Q: What does r2SCAN give for tetragonal MoAs (space group I41md)?
A: The cell volume per atom is 16.2 Å³ per atom.

Q: What does PET-OMAD-S+D3(BJ) (machine-learned potential) give for trigonal Cd4Zn2S3Se3 (space group P3m1)?
A: The cell volume per atom is 23.7 Å³ per atom.

Task: estimate the PBE result for cubic Na3SI (space group Pm-3m).
Answer: cell volume per atom 30.2 Å³ per atom

Q: What does PBEsol give for rhombohedral ordered ScIn0.5Ga0.5O3 (space group R3) (-1.5% equibiaxial strain in (0001))?
A: The cell volume per atom is 11.2 Å³ per atom.

Task: estimate the MACE-MPA-0 (machine-learned potential) result for orthorhombic CoSe (space group Cmcm) (-2% equibiaxial strain in (001)).
Answer: cell volume per atom 14.7 Å³ per atom
In the lab, unstrained CoSe (P63/mmc) shows a volume of 15.12 Å³/atom (diffraction).

Q: What does PBE give for cubic KCdCl3 (space group Pm-3m)?
A: The cell volume per atom is 29.1 Å³ per atom.

Task: estimate the PBEsol result for tetragonal ordered Hf0.5Ti0.5O2 (space group I-4m2) (+1.2% equibiaxial strain in (001)).
Answer: cell volume per atom 12.7 Å³ per atom

Q: What does rev-vdW-DF2 give for h-BN?
A: The cell volume per atom is 9.0 Å³ per atom.
In the lab, it shows a volume of 9.04 Å³/atom (diffraction).

Q: What does LDA give for monoclinic In5AlPSb5 (space group Cm) (uniaxial strain ∥ [100]: +2%)?
A: The cell volume per atom is 31.4 Å³ per atom.

Q: What does PET-OMAD-S (machine-learned potential) give for trigonal YScInN3 (space group P-3m1) (+2% equibiaxial strain in (0001))?
A: The cell volume per atom is 13.0 Å³ per atom.

Task: estimate the PBE result for rhombohedral ordered NiGe0.25Si0.75 (space group R3).
Answer: cell volume per atom 12.0 Å³ per atom

Task: estimate the EAM (force field) result for hexagonal close-packed Pb.
Answer: cell volume per atom 30.4 Å³ per atom
In experiments on it, the volume is 29.31 Å³/atom (diffraction).